Computed values

Task: estimate the DD-r2SCANH with spin-orbit coupling result for monoclinic ordered Mg<sub>0.25</sub>Zn<sub>0.75</sub>O [Cm].
Answer: theoretical band gap E<sub>g</sub> 4.25 eV
When Mg0.25Zn0.75O (alloy, wurtzite, P63mc) is measured, the band gap is 3.8 eV (film, 300 K, optical absorption).

Q: What does r2SCAN+rVV10 give for trigonal NaLiZnS<sub>2</sub> [P3m1]?
A: The bulk modulus B is 47 GPa.

Q: What does phonons at Γ and the response to a field (r2SCAN+rVV10) give for tetragonal Ga<sub>2</sub>GeTe [I-42d]?
A: The zero-frequency dielectric constant ε(0) given to AMSET is 16.1 and the ħω_po is 23 meV.

Q: What does DFT-r2SCAN give for cubic MnCo<sub>3</sub> [Fm-3m]?
A: The bulk modulus B is 186 GPa.

Q: What does a thermal average over PBEsol's bands (fitted to HSE06's) give for spinel CdSc<sub>2</sub>S<sub>4</sub> (carriers: electrons)?
A: The m*<sub>cond</sub> (electrons, HSE06 bands) is 0.326 m_e.

Q: What does r2SCAN+U give for triclinic Zn<sub>2</sub>Cr<sub>5</sub>(PO<sub>4</sub>)<sub>6</sub> [P-1]?
A: The rigidity modulus is 68 GPa and the Young's modulus of elasticity is 177 GPa.

Task: estimate the r2SCAN+rVV10 result for orthorhombic SrCaZn<sub>3</sub> [Cmcm].
Answer: formation energy from the elements -0.23 eV atom⁻¹

Task: estimate the DFT-HSE06 result for monoclinic Na<sub>3</sub>HfNbSi<sub>3</sub>O<sub>12</sub> [Cc].
Answer: formation energy from the elements -2.81 eV atom⁻¹

Task: estimate the r2SCAN+DMFT at 600 K with a fixed double counting result for tetragonal Co<sub>9</sub>Ge<sub>4</sub>B<sub>2</sub> [I-42m].
Answer: relative resistivity variation (assumed scattering rate 1/τ → 0.1/τ) 64 %

Task: estimate the r2SCAN with the coupling to phonons result for orthorhombic NdNiSi<sub>2</sub> [Cmcm].
Answer: γ (r2SCAN, with SOC correction if any) 5.31 mJ/(mol K²)

Q: What does DFT-r2SCAN give for the (01-12) facet of N-phase NaNbO<sub>3</sub>?
A: The surface energy σ is 0.88 J m⁻².

Task: estimate the DFT-r2SCAN result for hexagonal Zr<sub>5</sub>Sb<sub>3</sub>S [P6<sub>3</sub>/mcm].
Answer: formation energy from the elements -1.06 eV atom⁻¹

Q: What does DFT-r2SCAN give for trigonal Ti<sub>3</sub>MoAl<sub>2</sub> [P-3m1]?
A: The bulk modulus B is 146 GPa.

Q: What does DFT-r2SCAN give for ThAuAl2 [Cmcm]?
A: The average volume per atom is 20.8 Å^3/atom.

Task: estimate the G0W0 from r2SCAN result for monoclinic Sr<sub>3</sub>In<sub>4</sub>Al<sub>2</sub> [Cm].
Answer: hot-electron lifetime at 2 eV (G0W0) 7.6 fs, electron IMFP at 2 eV (G0W0) 3.4 nm, electron IMFP at 5 eV (G0W0) 0.72 nm, G0W0 hole lifetime at 2 eV 6.6 fs and hole λ<sub>inel</sub> (2 eV, G₀W₀) 2.6 nm

Q: What does QSGW with the vertex give for scheelite-type SrWO<sub>4</sub>?
A: The vertex-corrected QSGW band gap is 7.77 eV and the smallest direct gap in vertex-corrected quasiparticle self-consistent GW is 7.77 eV.

Task: estimate the r2SCAN, with independent particles result for tetragonal SrPd<sub>2</sub>Zn<sub>9</sub> [I4<sub>1</sub>/amd].
Answer: extinction coefficient k of the film at 365 nm 2.81 and film RI at 365 nm 1.57

Task: estimate the G0W0 from r2SCAN (with r2SCAN's spin-orbit coupling added) result for c-Hf<sub>3</sub>N<sub>4</sub>.
Answer: theoretical difference between the direct and fundamental band gaps (G0W0+SOC) 0.00 eV

Q: What does r2SCAN+rVV10 give for tetragonal AgCuIn<sub>2</sub>Se<sub>4</sub> [I-4]?
A: The average volume per atom is 25.8 Å^3/atom.

Task: estimate the derived from AMSET without the carriers' screening of phonons (r2SCAN's bands fitted to HSE06's, with spin-orbit coupling), and from the phonons' Boltzmann equation (r2SCAN) result for tetragonal Ga<sub>2</sub>GeSe [I-42d].
Answer: figure of merit zT at 600 K and optimal hole doping, with κ<sub>l</sub> scaled from its 300 K value 0.405

Task: estimate the DFT-r2SCAN result for Hf3NPb [Cmcm].
Answer: formation energy from the elements -0.86 eV atom⁻¹

Q: What does HSEsol, of the electrons alone, at long wavelengths give for Cd4BeTe5 [I-4]?
A: The Δn is 0.012 and the refraction index is 2.690.

Q: What does DFT-r2SCAN give for orthorhombic Zr<sub>2</sub>Ni<sub>2</sub>Cu [Immm]?
A: The average volume per atom is 15.4 Å^3/atom.

Q: What does DFT-r2SCAN give for monoclinic BaSe<sub>2</sub>S [P2<sub>1</sub>]?
A: The bulk modulus B is 35 GPa.

Q: What does r2SCAN0 give for Ruddlesden-Popper Ba2SnO4 [I4/mmm]?
A: The formation energy from the elements is -2.61 eV atom⁻¹.

Q: What does DFT-PBEsol give for scheelite HfGeO<sub>4</sub>?
A: The D<sub>calc</sub> is 8.48 g cm⁻³ and the energy above the convex hull of competing phases is -11 meV/atom.

Q: What does r2SCAN+DMFT at 600 K with a fixed double counting give for hexagonal LiCo<sub>6</sub>Ge<sub>6</sub> [P6/mmm] (remark: with mostly assumed scattering)?
A: The paramagnetic-state electron thermal conductivity at 600 K from dynamical mean-field theory is 35.1 W/mK.

Task: estimate the DFT-r2SCAN result for orthorhombic Cu<sub>2</sub>GeO<sub>3</sub> [Cmc2<sub>1</sub>].
Answer: D<sub>calc</sub> 5.42 g cm⁻³, energy above the convex hull of competing phases 153 meV/atom and E<sub>coh</sub> per atom 4.38 eV atom⁻¹

Q: What does r2SCAN, for the best-conducting or the mean polarisation give for tetragonal MnCo<sub>5</sub>Al<sub>4</sub> [P4/mmm] (remark: above a zero of ε1 at 1.77 eV that is too damped to count)?
A: The lowest plasmon energy (best-conducting or mean polarization) is 18.44 eV.

Task: estimate the HSE06+D3 result for hexagonal MoBr<sub>3</sub> [P6<sub>3</sub>/mcm] (temperature: 300).
Answer: HSE06-BTE ratio of four-phonon to total scattering for heat-conducting modes at T = 300 K 30.9 % and Λ<sub>50</sub> at 300 K (phonon BTE, HSE06) 9.2 nm

Task: estimate the DFT-HSE06 result for 1T-ZrSe<sub>2</sub>.
Answer: theoretical E<sub>g</sub>^dir 1.80 eV
Measurements on it find a smallest direct gap of 1.61 eV.

Task: estimate the rev-vdW-DF2 result for Sc3Te4 [R3m].
Answer: formation energy from the elements -1.20 eV atom⁻¹